Simulation summary

Calculations on the (100) surface plane of NaBaAgSnSe4 (space group I-4) (7.4 Å film) with mBEEF (remark: doubtful: it includes the strain energy of another functional's geometry) yield a surface energy of 0.21 J/m2.
Calculations on a Zn_Al center in ordered Ga0.75Al0.25P0.75Sb0.25 (space group Amm2) (1 in 4) with DFT-PBEsol yield a substitution energy of 0.54 eV.
With r2SCAN-L, we obtain for the (110) surface plane of BaSiF6 (space group Fm-3m) (12.1 Å film) an ionization energy of 7.40 eV.
With DFT-r2SCAN, we obtain for a Pb_Ge center in Ba2GeSe4 (space group P21/m) (1 in 4) a substitution energy of 1.11 eV.
With r2SCAN+rVV10, we obtain for the (001) surface plane of CoPt2 (space group I41/amd) (5.7 Å film) a density of states within about 0.2 eV of the Fermi level of 0.955 states/eV per atom, a spin polarisation near the Fermi level of -57.20 % and a largest spin moment on one atom of 2.323 μB.
With r2SCAN+D3(BJ), we obtain for HfSHBr (space group R3m) a formation energy of -1.48 eV/atom.
Calculations on Ca2Pd3Pt3Al4 (space group Cmmm) with DFT-PBEsol yield a volume of 17.4 Å³/atom.
With DFT-r2SCAN, we obtain for a neutral Mo-on-Nb antisite (site 2 of 2) in ZrNb2MoS8 (space group P3m1) (36-atom cell) a density of states within about 0.4 eV of the Fermi level of 0.331 states/eV per atom, a spin polarisation near the Fermi level of -17.57 % and a largest spin moment on one atom of 0.522 μB.
Calculations on the (001) surface of CrAl12 (space group Im-3) (11.2 Å film) with DFT-PBEsol yield a density of states within about 0.2 eV of the Fermi level of 0.487 states/eV per atom.
Calculations on a neutral V_Mo center in ordered W0.5Mo0.5Ru2Ir (space group Amm2) (32-atom cell) with DFT-PBEsol yield a density of states within about 0.4 eV of the Fermi level of 0.851 states/eV per atom.
Calculations on NaAsS2 (space group C2/c) with DFT-r2SCAN yield a volume of 22.5 Å³/atom. Experiment gives NaAsS2 (P21/c) a volume of 23.00 Å³/atom (diffraction).
Calculations on a neutral V_Cu center in NbRh2Cu (space group P4/mmm) (32-atom cell, from the pure elements) with GAM (remark: doubtful: it includes the strain energy of another functional's geometry) yield a formation energy of 2.37 eV.